Simulation summary

DFT-PBEsol run on Y2O3 in Pbcn, at 5 GPa (remark: without LO-TO splitting) finished: highest zone-center phonon = 587 cm-1 [experiment: Y2O3 (Ia-3) at ambient pressure: highest zone-centre phonon 592 cm⁻¹ (powder, Raman)]
PET-OMat-S (machine-learned potential) run on PtRhMo4Nb2 in Pmmm (remark: without LO-TO splitting) finished: highest zone-center phonon = 326 cm-1